DFT results

Q: What does PET-OMat-S (machine-learned potential) give for Mn6GaCuN2 (Fm-3m) (remark: without LO-TO splitting)?
A: The ω_max(Γ) is 617 cm-1.

Q: What does MEAM (force field) give for L12 PdCu3 (-1% biaxial strain parallel to (001)) (remark: without LO-TO splitting)?
A: The ω_max(Γ) is 217 cm-1.

Task: estimate the DFT-r2SCAN result for CuAu-ordered InGaP2 (P-4m2) (remark: without LO-TO splitting).
Answer: ω_max(Γ) 346 cm-1
When InGaP2 (alloy, F-43m) is measured, the highest zone-centre phonon is 372 cm⁻¹ (infrared transmission).

Task: estimate the DFT (LDA) result for Ge2Sb2S5 (P-3m1) (remark: without LO-TO splitting).
Answer: ω_max(Γ) 288 cm-1

Q: What does GFN1-xTB (tight binding) give for Nb5S4 (I4/m) (remark: without LO-TO splitting)?
A: The ω_max(Γ) is 220 cm-1.

Q: What does SevenNet-0 (machine-learned potential) give for TaRhCo2 (P4/mmm) (remark: without LO-TO splitting)?
A: The ω_max(Γ) is 224 cm-1.

Task: estimate the DFT-r2SCAN result for rutile TiO2 (P42/mnm) (+1.5% biaxial strain in the (001) plane, other dimensions held) (remark: without LO-TO splitting).
Answer: ω_max(Γ) 776 cm-1
In experiments on unstrained TiO2 (rutile, P42/mnm), the highest zone-centre phonon is 826 cm⁻¹ (Raman).

Q: What does DFT-PBE give for GaAl4PAs4 (R3m) (+1% biaxial strain parallel to (0001)) (remark: without LO-TO splitting)?
A: The ω_max(Γ) is 421 cm-1.

Q: What does MACE-MPA-0 (machine-learned potential) give for Y2ScInN4 (R-3m) (remark: without LO-TO splitting)?
A: The ω_max(Γ) is 550 cm-1.

Task: estimate the DFT-r2SCAN result for LaB6 (Pm-3m) (under 6 GPa) (remark: without LO-TO splitting).
Answer: ω_max(Γ) 1324 cm-1
In experiments on LaB6 (Pm-3m) at ambient pressure, the highest zone-centre phonon is 1242 cm⁻¹ (A1g mode, Raman).

Task: estimate the EAM (force field) result for TaNiAl2 (I-4m2) (remark: doubtful: it relaxed to a cell whose proportions differ from the given one's by over 8%; without LO-TO splitting).
Answer: ω_max(Γ) 312 cm-1

Task: estimate the MACE-MPA-0 (machine-learned potential) result for Na2TaNbO6 (R3) (remark: without LO-TO splitting).
Answer: ω_max(Γ) 906 cm-1

Task: estimate the DFT-PBE result for wurtzite CdS (P63mc) ((0001)-plane biaxial strain: -2.4%, cell clamped out of plane) (remark: without LO-TO splitting).
Answer: ω_max(Γ) 301 cm-1
When CdS (F-43m) is measured, the highest zone-centre phonon is 246 cm⁻¹ (film, 4.1 nm, 100 K, in situ resonant Raman).

Task: estimate the PET-OMat-S (machine-learned potential) result for MgGeN2 (R3m) (-0.75% biaxial strain parallel to (0001)) (remark: without LO-TO splitting).
Answer: ω_max(Γ) 791 cm-1

Q: What does DFT-r2SCAN give for ZrSiO4 (F-43m) (-0.5% biaxial strain parallel to (110)) (remark: without LO-TO splitting)?
A: The ω_max(Γ) is 1073 cm-1.
In the lab, unstrained ZrSiO4 (zircon, tetragonal, I41/amd) shows a highest zone-centre phonon of 1008 cm⁻¹ (Raman spectroscopy).

Task: estimate the DFT-PBE result for In2GaN3 (Imm2) (remark: without LO-TO splitting).
Answer: ω_max(Γ) 589 cm-1